Simulation summary

- tetragonal Mn2GaGe (space group I4mm, no. 107): DFT-r2SCAN (remark: without LO-TO splitting) highest zone-center phonon frequency 261 cm⁻¹
- EuF3 (space group Pnma): DFT-r2SCAN (remark: without LO-TO splitting) highest zone-center phonon frequency 479 cm⁻¹
- kusachiite (copper bismuthate): DFT-r2SCAN (remark: without LO-TO splitting) highest zone-center phonon frequency 584 cm⁻¹ [measured: Bi2CuO4 (P4/ncc): highest zone-centre phonon = 589 cm⁻¹ (film, 700 nm, 295 K, Raman)]
- rhombohedral Bi8Te3 (space group R-3m, no. 166): r2SCAN+rVV10 (remark: without LO-TO splitting) highest zone-center phonon frequency 135 cm⁻¹
- ZnWN2 (space group P63mc): DFT-r2SCAN (remark: without LO-TO splitting) highest zone-center phonon frequency 873 cm⁻¹
- BaLaAgTe2Se (space group Cmcm): r2SCAN+rVV10 (remark: without LO-TO splitting) highest zone-center phonon frequency 160 cm⁻¹
- rhombohedral SrWF6 (space group R-3, no. 148): r2SCAN+U (remark: has imaginary modes; without LO-TO splitting) highest zone-center phonon frequency 624 cm⁻¹
- BaVSi2O7 (space group Cmcm): r2SCAN+U (remark: without LO-TO splitting) highest zone-center phonon frequency 1224 cm⁻¹
- cubic TaMnFeGe (space group F-43m, no. 216): DFT-r2SCAN (remark: without LO-TO splitting) highest zone-center phonon frequency 314 cm⁻¹
- rhombohedral CdPtF6 (space group R-3, no. 148): DFT-r2SCAN (remark: without LO-TO splitting) highest zone-center phonon frequency 612 cm⁻¹
- BaYCuFeO5 (space group P4mm): PBEsol+U (remark: without LO-TO splitting) highest zone-center phonon frequency 631 cm⁻¹ [measured: BaYCuFeO5 (alloy, P4/mmm): highest zone-centre phonon = 675 cm⁻¹ (300 K, Raman)]
- orthorhombic Ba2OBr2 (space group Ibam, no. 72): r2SCAN+rVV10 (remark: without LO-TO splitting) highest zone-center phonon frequency 413 cm⁻¹